{"compound": "CuAl2-type In2Ag", "system": "ε_[001] = +0.75%, uniaxial", "method": "DFT (LDA)", "average volume per atom [Å³ per atom]": 21, "experiment": "unstrained In2Ag (I4/mcm): volume = 22.17 Å³/atom (diffraction)"}
{"compound": "C14H12N2O4", "space_group": "P-1, triclinic", "method": "HSE06+D3", "lattice parameter along the a axis [Å]": 3.847, "length of lattice vector b [Å]": 8.850, "unit cell dimension c [Å]": 9.646, "mass per unit volume [g/cm³]": 1.495, "⟨dNN⟩ [Å]": 1.131, "shortest bond length from O to its first coordination sphere [Å]": 1.054, "experiment": "a = 3.875, b = 8.906, c = 10.016 Å (on the paper's own axes)"}
{"compound": "Al4GaP5", "space_group": "I-4m2, tetragonal", "method": "DFT-PBEsol", "lowest ω_opt(Γ) (< 0 if imaginary) [cm-1]": 85.35, "average high-frequency dielectric constant": 8.749, "n_avg (long-wavelength limit, mean over directions)": 2.958}
{"compound": "V2CrTe4", "space_group": "C2/m, monoclinic", "method": "DFT-HSE06", "magnetic moment [μ_B/atom]": 0.3}
{"compound": "PtRh3Y4", "space_group": "P4/mmm, tetragonal", "method": "rMS-RPBEl", "D(E) averaged from about 0.2 eV below to about 0.2 eV above EF [states/eV per atom]": 0.514}
{"compound": "Al5PAs3Sb", "space_group": "Imm2, orthorhombic", "system": "Imm2 configuration, 20% heteroatomic pairs", "method": "mBJ", "calculated energy gap [eV]": 1.7}
{"compound": "Ti2LaBaC5", "space_group": "P4/mmm, tetragonal", "method": "DFT-r2SCAN", "D(E) averaged from about 0.2 eV below to about 0.2 eV above EF [states/eV per atom]": 0.428, "polycrystalline shear modulus in the Voigt-Reuss-Hill approximation [GPa]": 57.23, "E_Hill [GPa]": 148.4, "elastic constant C11 [GPa]": 259.9, "elastic constant C12 [GPa]": 51.30, "elastic constant C13 [GPa]": 82.41}
{"compound": "Hf3TaTi4", "space_group": "P4/mmm", "method": "DFT-PBEsol", "formation energy [eV per atom]": 0.1}
{"compound": "Ga2AlB2As5", "space_group": "R3m", "method": "DFT-PBEsol", "average volume per atom [Å³ per atom]": 19}
{"compound": "Hf2Nb2CN", "space_group": "P3m1", "system": "on the lattice of Ti2Nb2CN", "method": "DFT-PBEsol", "D(E) averaged from about 0.2 eV below to about 0.2 eV above EF [states/eV per atom]": 0.556}
{"compound": "K2O", "system": "two-dimensional (2D) nanosheet", "method": "WC", "calculated minimum direct energy gap [eV]": 0.869}
{"compound": "Bi2Ge2S7", "space_group": "C2/m, monoclinic", "method": "DFT-r2SCAN", "mass per unit volume [g/cm³]": 4.520, "⟨dNN⟩ [Å]": 2.307, "lattice parameter along the a axis [Å]": 9.026, "length of lattice vector b [Å]": 10.86, "unit cell dimension c [Å]": 5.997, "∠(a, c) of the conventional cell [°]": 100.1}